| Formula | Space group | System | Method | Remark | Result | observed |
|---|---|---|---|---|---|---|
| elpasolite cesium lithium lanthanum chloride | Fm-3m | - | HSE06@PBE | doubtful | calculated energy band gap 8.28 eV | - |
| IrPtGeSi | Pm | - | BLYP | doubtful: it includes the strain energy of another functional's geometry | E_f -0.40 eV per atom | - |
| orthorhombic ordered NbAs0.5P0.5 | Imm2 | +1% (001) biaxial strain | PET-OMAD-S (machine-learned potential) | - | lowest zone-center optical phonon frequency (negative if imaginary) 147.9 cm^-1 | - |
| Na4TeO5 | P-1 | - | HSE06@PBE | - | calculated Eg (direct) 3.735 eV | - |
| tetragonal ordered In0.75Ga0.25P | I422 | - | PET-OMAD-S (machine-learned potential) | - | atomic volume 19.4 Å3/atom | - |
| tetragonal potassium niobium oxide (K3NbO8) | I-42m | +1.2% (100) biaxial strain | DFT (PBEsol) | - | calculated Eg (direct) 2.923 eV | - |
| hexagonal HfN (hafnium(III) nitride) | P6_3/mmc | - | DFT (PBEsol) | - | N(E) within ~0.2 eV of EF 0.262 states/eV per atom | - |
| FeCoSi | P-3m1 | +2.4% biaxial strain in the (0001) plane, other dimensions held | DFT (PBE) | - | mean NN distance 2.415 Å; minimum first-shell coordination distance d_min of Si 2.405 Å; longest center-to-vertex distance in the Si coordination polyhedron 2.924 Å | - |
| hexagonal SSeW | P-6m2 | -1% (0001) biaxial strain | PBE+D3(BJ) | - | CBM effective mass 0.45 m0 | - |
| monoclinic Cd6S2SeTe3 | Cm | - | HSE06@PBE | - | calculated energy band gap 1.35 eV | - |
| cubic CaPb3 intermetallic | Pm-3m | - | DFT (PBEsol) | - | atomic volume 28.7 Å3/atom | volume 29.25 Å³/atom (diffraction) |
| monoclinic ordered YSc0.5Al0.5N2 | P2/m | - | DFT (PBE) | doubtful: it includes the strain energy of another functional's geometry | E_f -1.45 eV per atom | - |
| orthorhombic WO3 (tungstia) | Pbca | - | r²SCAN+rVV10 | - | atomic volume 13.4 Å3/atom | WO3 (P21/c): volume 13.22 Å³/atom (diffraction) |
| tetragonal Al4NP2Sb | P-4m2 | - | PET-OMAD-S (machine-learned potential) | - | atomic volume 18.9 Å3/atom | - |
| CdI2-type stannic selenide | - | [1-100], [0001] shear strain component = +1.8% | rev-vdW-DF2 | without LO-TO splitting | maximum zone-center phonon frequency (no LO-TO splitting) 236 cm^-1 | - |
| Hf2WVO8 | Cmmm | - | PET-OMat-S (machine-learned potential) | without LO-TO splitting | maximum zone-center phonon frequency (no LO-TO splitting) 772 cm^-1 | - |